Compound; Space group; System; observed; Theory; Remark; Result
InNTi2; R-3m; gallium substituting for indium (Ga_In), site fraction 1/7; -; LDA; -; density of states within about 0.4 eV of the Fermi level 0.554 states/eV per atom
Ga3GePd4Y2; P-4m2; -; -; r2SCAN; -; "lattice constant a 4.158 Å; lattice constant c 10.57 Å"
La3Rh2PtSn3; P-62m; (10-10) surface, 6.5 Å film; -; r2SCAN; -; density of states within about 0.2 eV of the Fermi level 0.554 states/eV per atom
zircon-type ScVO4; I41/amd; Se substituting for O, 1 in 24; -; HSE06; -; "lattice constant a 6.862 Å; lattice constant c 6.237 Å; mean distance from the doped site to its nearest neighbour 2.183 Å; change in volume per atom 4.698 %"
VRuIrGa; F-43m; (110) surface, 8.5 Å film; -; PBEsol; -; work function 4.7 eV
thortveitite-type Ge2In2O7; C2/m; -; a = 6.647, b = 8.773, c = 4.918 Å (300 K, X-ray diffraction, on the paper's own axes); PBEsol; -; "lattice constant a 6.654 Å; lattice constant b 8.868 Å; lattice constant c 4.960 Å"
Mn2TiS4; Cm; -; -; PBEsol; -; lowest optical phonon at the zone centre (negative if imaginary) 168.6 cm⁻¹
AsBi5Sb2Se4Te8; Pm; -; -; r2SCAN+D3(BJ); doubtful: the cells may differ in a second way, such as a distortion that only some of them made, so their differences needn't come from the stated change; energy of mixing from Bi3SbSe2Te4 and As3SbSe2Te4 in the R3m structure 9.735 meV/atom
AlGaSe3; -; neutral antisite aluminum on the gallium sublattice (Al_Ga) in a sheet, 60-atom cell, chemical potentials of the pure elements; -; rMS-RPBEl; doubtful: it includes the strain energy of another functional's geometry; formation energy -0.8 eV
AuSn; Pnma; -; AuSn (nickel arsenide structure, P63/mmc): formation enthalpy = -31 kJ/mol; WC; doubtful: it includes the strain energy of another functional's geometry; formation energy -0.2 eV per atom
MgPd5Te; P4/mmm; neutral Mg vacancy, 28-atom cell, from the pure elements; -; PBEsol; -; formation energy 3.6 eV
Pb3Sn2SeTe4; Imm2; (100) surface, 8.9 Å film; -; r2SCAN; -; ionization energy 4.5 eV